DFT results

| Compound | Space group | Case | Theory | Remark | Result | experiment |
|---|---|---|---|---|---|---|
| tetragonal intermetallic Ta2RuNiSn2 | #122 | - | PBEsol | - | formation energy -0.3 eV/atom | - |
| triclinic C2MnN2S2 | #2 | - | LDA+U | - | computed band gap 2.4 eV | C2MnN2S2 (C2/m): band gap 4.2 eV (powder, diffuse reflectance) |
| O2Ti(B) | - | uniaxially strained by +0.5% along [001] | LDA | - | computed band gap 2.7 eV | TiO2 (TiO2 (B), C2/m): band gap 3.0 eV (n-type) |
| tetragonal beryllium mercury selenide BeHg4Se5 | #82 | - | PET-OMAD-S (machine-learned potential) | - | bulk modulus 54 GPa | - |
| orthorhombic intermetallic Mg3Y6Cu2Ni | #65 | - | MACE-MPA-0 (machine-learned potential) | - | formation energy -0.2 eV/atom | - |
| rhombohedral sodium rhodium chloride NaRhCl6 | #148 | - | SevenNet-0 (machine-learned potential) | doubtful: it relaxed to a cell whose proportions differ from the given one's by over 8% | lowest optical phonon at the zone centre (negative if imaginary) 48.74 cm⁻¹ | - |
| tetragonal titanium tantalum copper germanide TiTaCu2Ge4 | #99 | - | PBEsol | - | phonon-limited resistivity at 300 K 17 μΩ cm | - |
| delta-AuSn | #194 | uniaxially strained by +1% along [11-20] | HSE12s | - | lowest optical phonon at the zone centre (negative if imaginary) 48.79 cm⁻¹ | - |
| tetragonal magnesium zinc oxide Mg2ZnO3 | #139 | uniaxially strained by -0.8% along [001] | PET-OMat-S+D3(BJ) (machine-learned potential) | - | volume 10 Å³/atom | - |
| Cd5S4Se | R3m | at 6 GPa | PET-OMat-S (machine-learned potential) | without LO-TO splitting | highest zone-center phonon frequency 319 cm-1 | - |
| rhombohedral rhodium nickel silicide RhNiSi4 | #166 | - | LDA | - | density of states within about 0.2 eV of the Fermi level 0.186 states/eV per atom | - |
| CoRh2Zn | P4/mmm | - | MACE-MPA-0 (machine-learned potential) | without LO-TO splitting | highest zone-center phonon frequency 233 cm-1 | - |
| fluorite-type PtSn2 | Fm-3m | -1.2% biaxial strain in the (110) plane | r2SCAN | - | volume 23 Å³/atom | unstrained PtSn2 (Fm-3m): volume 22.19 Å³/atom (diffraction) |
| trigonal sodium lithium magnesium selenide NaLiMgSe2 | #156 | - | r2SCAN | - | formation energy -1.4 eV/atom | - |
| hexagonal intermetallic SrInSn | #186 | - | r2SCAN | - | density of states within about 0.2 eV of the Fermi level 0.495 states/eV per atom | - |
| tetragonal yttrium cobalt zinc carbide Y2CoZnC | #123 | - | rSCAN | - | density of states within about 0.2 eV of the Fermi level 0.563 states/eV per atom | - |
| K2Pb2S3 | C2/m | - | r2SCAN+rVV10 | - | mean electron effective mass 0.79 m_e | - |
| tetragonal intermetallic LaTiIr2Ga | #119 | - | optB86b-vdW | - | formation energy -0.8 eV/atom | - |
| monoclinic B2O4SSeY2 | #8 | - | AM05 | - | energy of mixing from YBO2Se and YBO2S in the Cmc21 structure 5.975 meV/atom | - |
| tetragonal intermetallic BaAu2Sn2 | #139 | sheared by +4.5% between the [110] and [001] axes | PBEsol | - | density of states within about 0.2 eV of the Fermi level 0.459 states/eV per atom; energy relative to the unstrained cell 4.532 meV/atom; shear stress 1.315 GPa | - |
| cubic GeSiV6 | #200 | - | PBEsol | doubtful | phonon-limited resistivity at 300 K 132 μΩ cm | - |
| monoclinic magnesium zinc lead bromide MgZnPb2Br8 | #12 | uniaxially strained by -3% along [010] | PET-MAD-S 1.6+D3(BJ) (machine-learned potential) | - | energy relative to the unstrained cell 3.934 meV/atom; uniaxial stress, positive in tension -1.405 GPa | - |
| Ca2FeCo3Si2P2 | C2 | +2.4% biaxial strain in the (001) plane, other dimensions held | mTASK | - | density of states within about 0.2 eV of the Fermi level 0.431 states/eV per atom | - |
| rhombohedral S3SeSn2 | #166 | - | PBEsol | - | volume 24 Å³/atom | - |